Computed values

HSE12 gives Hf3Te2 in #139 ((001) in-plane biaxial strain of -1.2%) a calculated band gap of 0.00 eV.

r²SCAN predicts that Mo3Pt2NiSi3 in #156 has a volume of 16.2 Å³ per atom.

rSCAN gives KHBr2 in I4/mcm a mean electron mass of 0.35 electron masses.

rSCAN gives BrI in #63 ((001) in-plane biaxial strain of -1%) (remark: doubtful) a hole mass (harmonic mean over directions) of 1.458 m_e.

CHGNet 0.3.0 (machine-learned potential) predicts that Nb2MoO8 in #35 has a volume of 14.7 Å³ per atom.

r²SCAN gives Cd2NiO3 in P-3m1 (spins parallel) a largest spin moment on one atom of 1.660 μB.

HSE gives Sn3Si3N8 in C2 a shortest distance from Si to its first shell of neighbours of 1.701 Å and a longest distance from Si to its first shell of neighbours of 1.800 Å.

r²SCAN gives BaLaFeBiO6 in #8 a density of states within about 0.2 eV of the Fermi level of 0.084 states/eV per atom, a spin polarisation near the Fermi level of -32.96 % and a largest spin moment on one atom of 3.890 μB.

In experiments on unstrained Ba2WCuO6 (I4/m), the volume is 13.37 Å³/atom (diffraction). GGA-PBEsol gives Ba2WCuO6 in #139 ((001) in-plane biaxial strain of +1%) a volume of 13.2 Å³ per atom.

SCAN predicts that Al5P2As3 in Imm2 (remark: doubtful: it includes the strain energy of another functional's geometry) has an energy of formation of -0.66 eV per atom.

optPBE-vdW gives Al3Cu4 in I4/mmm (-0.5% uniaxial strain along [001]) a density of states within about 0.2 eV of the Fermi level of 0.199 states/eV per atom.

GGA-PBEsol gives Mg2Cd3S3Se2 in #44 (-1% axial strain in the [001] direction) a hole mass (harmonic mean over directions) of 0.434 m_e, an energy relative to the unstrained cell of 0.213 meV/atom and a uniaxial stress, positive in tension of -0.227 GPa.

HSE predicts that Rb2Ga2PbSn in #99 has a calculated band gap of 0.00 eV.

SevenNet-l3i5 (machine-learned potential) predicts that Ir2Pd2CoNi3Si4 in #42 (shear strain of +1.5% between the [010] and [100] directions) has an energy relative to the unstrained cell of 0.832 meV/atom and a shear stress of 1.388 GPa.

GGA-PBEsol gives W2MoCo2Si4 in #156 (remark: without LO-TO splitting) a top optical phonon of 366 cm⁻¹.

r²SCAN predicts that Si5GeSn4 in #160 ((10-10) in-plane biaxial strain of +1%) has a volume of 26.3 Å³ per atom.

HSE12 predicts that C7H8Te in #4 has a calculated band gap of 3.94 eV.

r²SCAN+D3(BJ) gives C3H9ClSi in #11 an energy of formation of -0.39 eV per atom.

GGA-PBEsol gives Ag2ClI in P3m1 (+1.5% uniaxial strain along [11-20], other dimensions held) a calculated band gap of 0.83 eV.

HSE gives In2Ga3P4As in Cm (at 2 GPa) a longest distance from Ga to its first shell of neighbours of 2.429 Å and a change in volume of -2.476 %.

rev-vdW-DF2 gives VSe2 (vanadium diselenide) in #160 (under an applied pressure of 0.5 GPa) a density of states within about 0.2 eV of the Fermi level of 0.508 states/eV per atom, a mean Fermi velocity of 2.037 10⁵ m/s, a spin polarisation near the Fermi level of -42.05 % and a largest spin moment on one atom of 0.798 μB.

r²SCAN predicts that CsScH2P2O8 in #14 (+4.5% axial strain in the [100] direction) has a static permittivity of 8.6.

HSE predicts that HgAl4As4S in R3m (on the lattice of HgGa4As4S) has a calculated smallest direct gap of 2.042 eV.

GGA-PBEsol gives SrAg4 in #139 an energy of formation of -0.11 eV per atom.

GGA-PBEsol predicts that Cs2WBr6 (cesium hexabromotungstate(IV)) in #225 has a bulk modulus of 12 GPa.

SG4 predicts that Hg2Ge2PAs3 in #5 ((001) in-plane biaxial strain of +1%) has a volume of 24.5 Å³ per atom.

GGA-PBEsol predicts that TiNb11 in #65 has a density of states within about 0.4 eV of the Fermi level of 1.440 states/eV per atom.

HSEsol gives TiIn7 in Fm-3m a density of states within about 0.2 eV of the Fermi level of 0.589 states/eV per atom.

vdW-DF-cx predicts that In8AlGaP6Sb4 in #5 (shear strain of +4.5% between the [100] and [010] directions) (remark: doubtful: the gap is so narrow that the bands may be crossed or inverted) has a calculated band gap of 0.06 eV.

AM05 gives LaN2 in Fm-3m a density of states within about 0.2 eV of the Fermi level of 1.368 states/eV per atom and a mean Fermi velocity of 3.051 10⁵ m/s.

HSE predicts that Ti2Cr2CN3 in #35 has a net moment of 0.00 μB per atom.

r²SCAN gives CaScSb2 in I4/mmm (+3.6% biaxial strain in the (001) plane) a strain normal to the (001) plane of -1.841 %.